According to r²SCAN, FeZnS₂ (P3m1) has a calculated E_gap of 0.60 eV.

At the r²SCAN level, VOsP (Pnma) shows a volume of 13.5 Å³ per atom.

At the r2SCAN+U level, Ni₂LiF₆ (P312) shows a volume of 10.8 Å³ per atom.

According to r²SCAN, Bi₃TiU₃Sb₂ (P6₃/mcm) has a volume of 27.0 Å³ per atom.

According to r2SCAN+rVV10, CsKBiAs (P212121) has a shear modulus of 8 GPa and an elastic modulus of 19 GPa.

At the r²SCAN level, U₄Ba₃O₁₃ (I4/mmm) shows a volume of 16.0 Å³ per atom.

At the PBE level, orthorhombic lanthanum manganite shows a calculated E_gap of 0.00 eV. As measured, it has a band gap of 1.3 eV (orthorhombic perovskite).

At the r2SCAN+rVV10 level, NiTlCl₃ (R3̄m) shows a density of 5.41 g/cc, a signed distance to the hull of all other phases (positive above) of 6 meV/atom and an E_coh per atom of 3.41 eV atom⁻¹.

At the GW (G0W0 from r2SCAN) level, fluoroperovskite cesium calcium fluoride (start: r²SCAN) shows a calculated E_gap of 11.40 eV.

At the r2SCAN+rVV10 level, Sn₂BF₇ (Cc) shows a density of 4.37 g/cc, a signed distance to the hull of all other phases (positive above) of 20 meV/atom and an E_coh per atom of 4.66 eV atom⁻¹.

According to r²SCAN, Be₃CuMn₂ (P6₃/mmc) has a density of 5.46 g/cc, a signed distance to the hull of all other phases (positive above) of 6 meV/atom, an E_coh per atom of 3.81 eV atom⁻¹ and a total DOS at the Fermi energy of 0.26 per eV per atom.

According to r2SCAN+rVV10, Au(AsF6)F2 (P-1) has a net spin moment of 0.00 μ_B/atom.

According to r2SCAN+rVV10, rubidium fluoride (RbF) (R3m) has a formation energy from the elements of -2.91 eV atom⁻¹. In experiments on RbF (Fm-3m), the formation enthalpy is -558 kJ/mol, or -2.89 eV/atom (298 K, thermochemical tables).

At the PBE level, Fe₄HfY (F4̄3m) shows a formation energy from the elements of -0.18 eV atom⁻¹.

According to r2SCAN+rVV10, α-boron oxide (P3₁21) has a density of 2.60 g/cc and an E_coh per atom of 6.81 eV atom⁻¹. In the lab, it shows a density of 2.56 g/cm³ (B2O3-I (hexagonal)) and a cohesive energy of 6.4718 eV per atom (hexagonal, 0 K).

At the r²SCAN level, KVO3 (C2/c) shows a calculated E_gap of 3.07 eV. Measurements on KVO3 (Pbcm) find a band gap of 3.1 eV (powder, 295 K, diffuse reflectance).

At the r²SCAN level, InPt₇ (Fm3̄m) shows a formation energy from the elements of -0.22 eV atom⁻¹.

According to r²SCAN, MgBa₂LiAs₂ (Ibam) has a density of 4.69 g/cc, a signed distance to the hull of all other phases (positive above) of 74 meV/atom, an E_coh per atom of 3.23 eV atom⁻¹ and a total DOS at the Fermi energy of 0.60 per eV per atom.

At the r²SCAN level, TiPdSn (P63/mmc) shows a formation energy from the elements of -0.54 eV atom⁻¹.

At the r2SCAN+rVV10 level, TiHg₃S₂Cl₆ (P3̄m1) shows a formation energy from the elements of -1.12 eV atom⁻¹.

At the r2SCAN+rVV10 level, CoSr₂O₃F (I4mm) shows a formation energy from the elements of -2.73 eV atom⁻¹.

According to r²SCAN, BeCaGe (P4/nmm) has a volume of 18.6 Å³ per atom.

According to r2SCAN+rVV10, Tl₄TeO₅ (I4/m) has a formation energy from the elements of -0.98 eV atom⁻¹.

At the PBEsol, harmonic level, KAgSe (P-6m2) (element: K) shows a softest optical mode frequency at q = 0 in GGA-PBEsol (negative if unstable) of 75 cm-1, a PBEsol wavenumber of the highest mode at q = 0 with no LO-TO correction of 162 cm-1, a PBEsol-calculated frequency of the lowest-lying cell-doubling phonon (negative for an unstable mode) of 38 cm-1, a largest imaginary phonon frequency from PBEsol (shown as negative, 0 if none) of 0 cm-1, a maximum phonon frequency (PBEsol) of 198 cm-1 and a centroid of the PBEsol phonon density of states of 103 cm-1.